Al$_4$Co$_5$Si [P4/mmm]
functional: r2SCAN
D$_{calc}$: 6.44 g/cm^3
formation energy with respect to competing phases: 15 meV atom⁻¹
E$_{coh}$: 4.78 eV atom⁻¹
total DOS at the Fermi energy: 0.31 per eV per atom

ZnCN$_2$ [I$\bar{4}$2d]
functional: HSE06
calculated VBM–CBM gap: 4.85 eV
observed: band gap = 4.32 eV (indirect gap)

ULiO$_3$ [R3c]
functional: r2SCAN
bulk modulus K: 93 GPa

BaPtGe [P213], (201) surface
functional: r2SCAN
workfunction: 3.08 eV

VTiN [P4/nmm]
functional: r2SCAN
total magnetic moment per atom: 0.00 μB/atom

schafarzikite-type CoAs$_2$O$_4$
functional: r2SCAN+U
D$_{calc}$: 4.56 g/cm^3
formation energy with respect to competing phases: -13 meV atom⁻¹

ordered MnSb$_{0.75}$As$_{0.25}$ [P$\bar{6}$m2]
functional: r2SCAN
total magnetic moment per atom: 1.87 μB/atom

defect chalcopyrite Ga$_2$ZnTe$_4$
functional: r2SCAN
electronic dielectric permittivity ε$_{el}$ (r2SCAN meta-GGA): 9.07

HgNaPO$_4$ [Cmcm]
functional: r2SCAN
ΔE$_f$: -1.89 eV atom⁻¹

Sr$_3$NaSbO$_6$ [R$\bar{3}$c]
functional: r2SCAN
D$_{calc}$: 5.23 g/cm^3
formation energy with respect to competing phases: -73 meV atom⁻¹
E$_{coh}$: 4.95 eV atom⁻¹

Pd$_7$Co [I4/mmm], (116) surface
functional: r2SCAN
surface energy σ: 1.70 J/m2

Li4ZrNbTe2O12 [P1]
functional: r2SCAN
ΔE$_f$: -2.16 eV atom⁻¹

Ag$_2$SiS$_3$ [P2$_1$/c]
functional: r2SCAN
ΔE$_f$: -0.47 eV atom⁻¹

CdSc$_2$N [Cmcm]
functional: r2SCAN
ΔE$_f$: -1.21 eV atom⁻¹

Bi$_2$K$_2$O$_5$ [Ima2]
functional: HSE06
remark: without spin-orbit coupling
calculated VBM–CBM gap: 0.00 eV

hexagonal Mn$_3$Ge, (20$\bar{2}$1) surface
functional: r2SCAN
workfunction: 4.21 eV

AuLaO$_2$ [P6$_3$/mmc]
functional: derived from the RPA on the volume (on r2SCAN's orbitals)
density (RPA): 7.89 g/cm^3

Mn$_3$MoB$_4$ [Pm]
functional: r2SCAN
average volume per atom: 9.1 Å3/atom

Ba$_2$SiSe$_3$S [P2$_1$]
functional: diffusion Monte Carlo on cohesion (with LDA's fixed nodes, against r2SCAN+rVV10)
cohesive energy correction ΔE$_{coh}$ from diffusion quantum Monte Carlo: -0.13 eV atom⁻¹

YGd$_3$O$_6$ [Ia$\bar{3}$]
functional: HSE06
calculated minimum direct energy gap: 5.33 eV
D$_{calc}$: 7.03 g/cm^3
formation energy with respect to competing phases: 0 meV atom⁻¹

fluorite CdF$_2$
functional: AFQMC on cohesion (with the RPA's size correction)
AFQMC cohesive energy: 3.433 eV atom⁻¹
relative correlation contribution to the cohesive energy: 32 %
observed: cohesive energy = 229.8 kcal/mol

CON$_6$ [Pnma], (100) surface
functional: r2SCAN+rVV10
surface energy σ: 0.15 J/m2

PN5S3F2 [R3m]
functional: r2SCAN+rVV10
D$_{calc}$: 2.29 g/cm^3
formation energy with respect to competing phases: 510 meV atom⁻¹
E$_{coh}$: 3.72 eV atom⁻¹

Mg2ZnSe2S [Cmc21]
functional: HSE06
calculated VBM–CBM gap: 3.56 eV

FeLaGe$_2$O$_7$ [P2$_1$/c]
functional: r2SCAN+U
energy gain of the lowest magnetic state found (collinear or noncollinear) over the trial's own order: 0.0 meV per magnetic atom
energy gain of noncollinear order at fixed geometry: 0.0 meV per magnetic atom
stabilisation energy of non-collinear magnetic order with respect to the lowest-energy collinear order: 0.0 meV per magnetic atom
E(lowest coplanar or collinear) − E(noncoplanar): 0.0 meV per magnetic atom
stabilisation of the most favourable collinear or non-collinear magnetic structure with respect to FM: 5 meV per magnetic atom
magnetization allowing for noncollinear spins: 0.00 T

GaInS$_3$ [Cmc2$_1$]
functional: HSE06+D3
total magnetic moment per atom: 0.00 μB/atom

Al$_2$MgS$_4$ [I$\bar{4}$]
functional: AFQMC on the volume (with the RPA's size correction)
AFQMC bulk modulus: 44 GPa
V$_{AFQMC}$: 21.81 Å3/atom
relative AFQMC correction to the equilibrium volume: -1.5 %
observed: Al2MgS4 (Pnma): volume = 19.10 Å³/atom (diffraction)

Nb$_2$Ti$_2$SrO$_6$ [P4/mmm]
functional: r2SCAN
D$_{calc}$: 5.75 g/cm^3
formation energy with respect to competing phases: 28 meV atom⁻¹
E$_{coh}$: 6.60 eV atom⁻¹
total DOS at the Fermi energy: 0.15 per eV per atom

PdBaS$_2$ [Cmcm]
functional: HSE06
calculated minimum direct energy gap: 1.50 eV
calculated band-gap energy (incl. SOC): 1.49 eV
D$_{calc}$: 4.93 g/cm^3
formation energy with respect to competing phases: -4 meV atom⁻¹

A15 V3Pd [Pm-3n]
functional: r2SCAN
elastic shear modulus: 91 GPa
Young's modulus: 234 GPa

IrRbS$_2$ [R$\bar{3}$m], (10$\bar{1}$4) surface
functional: r2SCAN
surface energy σ: 0.50 J/m2

Cu$_3$K$_3$As$_2$ [R$\bar{3}$m]
functional: AFQMC on cohesion (with the RPA's size correction)
AFQMC cohesive energy: 2.781 eV atom⁻¹
relative correlation contribution to the cohesive energy: 59 %